YLuO3 in No. 155 by HSE06@PBE => theoretical electronic band gap 6.12 eV
BiSbS3 in R3m, on the lattice of BiSbSe3 by DFT (PBE) => theoretical electronic band gap 0.47 eV
ordered Mg0.5Zn0.5O in No. 187, [0001] axis strained uniaxially by -0.8% by DFT (r2SCAN) => theoretical electronic band gap 1.76 eV; vs expt.: Mg0.5Zn0.5O (alloy): band gap 4.5 eV (film)
cubic spinel zinc thioaluminate by WC => theoretical electronic band gap 2.37 eV; vs expt.: band gap 3.5 eV (single crystal, 300 K, optical absorption edge)
TiGe in No. 216 by GW (G0W0 from PBE) => theoretical electronic band gap 0.49 eV
ScCl2 in Fm-3m by DFT (PBEsol) => theoretical electronic band gap 0.00 eV
cubic perovskite BZO, (110)-plane biaxial strain: +2% by PBE0 => theoretical electronic band gap 5.21 eV; vs expt.: unstrained BaZrO3 (cubic perovskite, Pm-3m): band gap 5.3 eV
ordered In0.5Sc0.5N in No. 156, at the lattice parameters of InAlN2 by PBE0 => theoretical electronic band gap 3.68 eV